Computed values

## Ga4TeSeS2 (space group P3m1, trigonal), (3+3) SL
MN12-SX results
computed band gap: 1.01 eV

## NaLiTi2S4 (space group P2/m, monoclinic), (1+1) SL
r2SCAN+rVV10 results
density of electronic states g(E) within roughly 0.4 eV on either side of the Fermi level: 0.523 states/eV per atom

## Sc2GeTe (space group R-3m, rhombohedral)
DFT (r2SCAN) results
a-axis lattice constant: 4.017 Å
unit-cell edge length c: 20.15 Å
mass density: 5.133 g/cm³
avg. NN distance rNN: 2.803 Å
mean separation ⟨d⟩ between scandium and its 6 closest neighbors: 2.869 Å

## Na2SrS2 (space group P-3m1, trigonal)
SCAN0 results
computed band gap: 4.95 eV

## Na4SiGeO6 (space group Cm, monoclinic), (1+1) SL
DFT (r2SCAN) results
volume per atom: 13.2 A^3/atom

## NaCl-type InSe
DFT (LDA) results
density of electronic states g(E) within roughly 0.4 eV on either side of the Fermi level: 0.461 states/eV per atom

## TiO2-II (space group Pbcn)
rigid-ion Morse (force field) results
volume per atom: 10.4 A^3/atom
expt.: TiO2 (P42/mnm): volume = 10.41 Å³/atom (diffraction)

## CuAgC4N6 (space group Amm2, orthorhombic), (2+2) SL
rev-vdW-DF2 results
remark: doubtful: it relaxed to a cell whose proportions differ from the given one's by over 8%
E_form: 0.34 eV atom⁻¹

## CaTlSCl, nanosheet, bilayer, 180° twist, Tl on top of S
hybrid DFT (HSE06) results
remark: doubtful
ionization potential (IP): 7.54 eV

## Rh6FeIr (space group P-6m2, hexagonal), (1+1) SL
WC results
computed band gap: 0.00 eV

## Zr2PtCo3Si2Ge2 (space group Pm, monoclinic), (2+2) SL
hybrid DFT (HSE06) results
volume per atom: 14.3 A^3/atom

## Zr3In (space group Pm-3n)
PET-OMAD-S (machine-learned potential) results
volume per atom: 21.6 A^3/atom
expt.: Zr3In (Pm-3m): volume = 22.18 Å³/atom (diffraction)

## Mn2Mo2Fe (space group P4/n), 2 + 2 superlattice
DFT (r2SCAN) results
remark: doubtful: it includes the strain energy of another functional's geometry
E_form: 0.26 eV atom⁻¹

## Y2Ag2SiGe (space group P-6m2, hexagonal), (1+1) SL
DFT (PBEsol) results
volume per atom: 20.3 A^3/atom

## MnSeS (space group P-3m1, trigonal), (2+2) SL
hybrid DFT (HSE06) results
computed band gap: 0.00 eV

## Mn4Fe2AlGa (space group Pmmm, orthorhombic), (1+1) SL
DFT (PBEsol) results
computed band gap: 0.00 eV

## L10 TaIr
TPSS results
density of electronic states g(E) within roughly 0.4 eV on either side of the Fermi level: 0.743 states/eV per atom

## Hf2Ni8AgHg (space group Pmn2_1, orthorhombic), (2+2) SL
PET-OMat-S (machine-learned potential) results
E_form: -0.34 eV atom⁻¹

## TaNbWAl (space group P4mm), 1 + 1 superlattice
hybrid DFT (HSE06) results
density of electronic states g(E) within roughly 0.4 eV on either side of the Fermi level: 0.430 states/eV per atom

## Hf4GaGe (space group P4/mbm, tetragonal), (2+2) SL
DFT (PBEsol) results
remark: doubtful
density of electronic states g(E) within roughly 0.4 eV on either side of the Fermi level: 0.747 states/eV per atom

## NaScS2 (space group P3m1)
vdW-DF2 results
strong-absorption onset (α = 10 μm⁻¹): 2.438 eV
power reflection coefficient at 589 nm: 26.53 %
refractive index at 589 nm: 3.124
k (589 nm): 0.003
refractive index at 193 nm: 1.311
k (193 nm): 0.996

## MgLaGa4 (space group F-43m, cubic)
rev-vdW-DF2 results
density of electronic states g(E) within roughly 0.4 eV on either side of the Fermi level: 0.703 states/eV per atom

## In2SeS (space group P4/nmm, tetragonal), (2+2) SL
hybrid DFT (HSE06) results
computed band gap: 0.00 eV

## VZnAlGa (space group Pmm2, orthorhombic), (4+4) SL
DFT (r2SCAN) results
E_form: -0.18 eV atom⁻¹

## Rb2SrCaP2 (space group P-4m2, tetragonal)
BEEF-vdW results
volume per atom: 36.1 A^3/atom

## LaAuO2 (space group P6_3/mmc, hexagonal)
DFT (r2SCAN) results
E_form: -2.42 eV atom⁻¹

## Cu4InSb (space group F-43m)
LAK results
remark: doubtful: it includes the strain energy of another functional's geometry
E_form: 0.12 eV atom⁻¹

## Te2Se, sheet, two layers, parallel, Te over Se
r2SCAN+D3(BJ) results
adhesion energy between the two layers: 0.206 J/m²

## CrFeIr2 (space group Pmm2, orthorhombic)
DFT (r2SCAN) results
E_form: 0.05 eV atom⁻¹

## Cs2SnGeI6 (space group R3m, rhombohedral), (2+2) SL
DFT (PBEsol) results
computed band gap: 0.20 eV
expt.: Cs2SnGeI6 (alloy, R3m): band gap = 1.5 eV (film, optical absorption)

## delafossite CuAlO2 (space group R-3m, rhombohedral)
HSE06+BSE results
binding energy of the first direct exciton: 0.547 eV
lowest bright exciton energy: 3.626 eV
refractive index at λ = 589 nm from the Bethe–Salpeter equation: 2.448

## Co6NiPt (space group P4/mmm, tetragonal), (1+1) SL
DFT (r2SCAN) results
magnetic moment per atom: 1.56 μ_B/atom